Simulation summary

With PBEsol, we obtain for Cd2GeO4 in C2/m a theoretical minimum vertical band gap of 0.622 eV.

Calculations on rhombohedral Zn5SSe4 in #160 with GW (G0W0@PBEsol) yield a theoretical minimum vertical band gap of 2.459 eV. Experiment gives ZnS0.2Se0.8 (P63mc) a band gap of 2.84 eV (nanostructure, UV-vis absorption edge).

With B3LYP, we obtain for monoclinic In2C3N6 in #12 (+3% uniaxial deformation along [100], cell otherwise fixed) a theoretical minimum vertical band gap of 3.024 eV.

With GW (G0W0@HSE06), we obtain for RbMgAgTe2 in I-4m2 a theoretical minimum vertical band gap of 2.863 eV.